{"compound": "CrF3 (chromium fluoride)", "space_group": "R-3c", "method": "BEEF-vdW", "lattice constant a [Å]": 5.088, "lattice constant c [Å]": 13.446, "lab value": "a = 4.98, c = 13.22 Å (trigonal)"}
{"compound": "B2 CsI", "method": "DFT (r2SCAN)", "lattice constant a [Å]": 4.617, "lab value": "a = 4.567 Å (CsCl type, powder, 300 K, X-ray diffraction)"}
{"compound": "MoF5", "space_group": "C2/m", "method": "r2SCAN0", "lattice constant a [Å]": 9.622, "lattice constant b [Å]": 14.225, "lattice constant c [Å]": 5.227, "cell angle β [degrees]": 95.37, "lab value": "a = 9.65, b = 14.245, c = 5.31 Å (293 K, powder XRD, on the paper's own axes)"}
{"compound": "C15 PrPt2", "method": "r2SCAN-L", "lattice constant a [Å]": 7.839, "lab value": "a = 7.709 Å (diffraction)"}
{"compound": "rock-salt RbBr", "space_group": "Fm-3m", "method": "r2SCANh", "lattice constant a [Å]": 6.923, "lab value": "a = 6.85 Å"}
{"compound": "ferroelectric SrBi2Nb2O9", "method": "RPBE", "lattice constant a [Å]": 25.666, "lattice constant b [Å]": 5.720, "lattice constant c [Å]": 5.809, "lab value": "a = 25, b = 5.506, c = 5.506 Å (diffraction, on the paper's own axes)"}
{"compound": "intermetallic Pd2ZrGa", "space_group": "Fm-3m", "method": "DFT-PBE", "lattice constant a [Å]": 6.460, "lab value": "a = 6.375 Å (polycrystal, powder XRD)"}
{"compound": "cubic CdF2", "method": "HSEsol", "lattice constant a [Å]": 5.345, "lab value": "a = 5.4 Å (fluorite, 298 K)"}
{"compound": "intermetallic LaNi", "space_group": "Cmcm", "method": "DFT-PBE", "lattice constant a [Å]": 3.862, "lattice constant b [Å]": 10.899, "lattice constant c [Å]": 4.386, "lab value": "a = 3.907, b = 10.81, c = 4.396 Å (on the paper's own axes)"}
{"compound": "tarapacaite (K2CrO4)", "method": "DFT-PBE", "lattice constant a [Å]": 7.759, "lattice constant b [Å]": 6.019, "lattice constant c [Å]": 10.578, "lab value": "a = 5.92 Å (oP28, on the paper's own axes)"}
{"compound": "A15 V3Ga", "space_group": "Pm-3n", "method": "OFR2", "lattice constant a [Å]": 4.744, "lab value": "a = 4.82 Å (powder)"}
{"compound": "rock-salt KH", "method": "r2SCAN+rVV10", "lattice constant a [Å]": 5.619, "lab value": "a = 5.7 Å (B1)"}
{"compound": "CuAl2O4 spinel", "method": "vdW-DF-cx", "lattice constant a [Å]": 8.103, "lab value": "a = 8.078 Å (spinel)"}
{"compound": "Ca3ZrSi2O9", "space_group": "P21/c", "method": "HSEsol", "lattice constant a [Å]": 7.323, "lattice constant b [Å]": 10.111, "lattice constant c [Å]": 10.346, "cell angle β [degrees]": 91.11}
{"compound": "tetragonal GdC2", "method": "rVV10", "lattice constant a [Å]": 3.759, "lattice constant c [Å]": 6.303, "lab value": "a = 3.718, c = 6.275 Å (diffraction)"}
{"compound": "intermetallic ZrIrSn", "space_group": "P-62c", "method": "DFT-PBEsol", "lattice constant a [Å]": 7.315, "lab value": "a = 7.321, c = 7.322 Å (single crystal, single-crystal X-ray diffraction)"}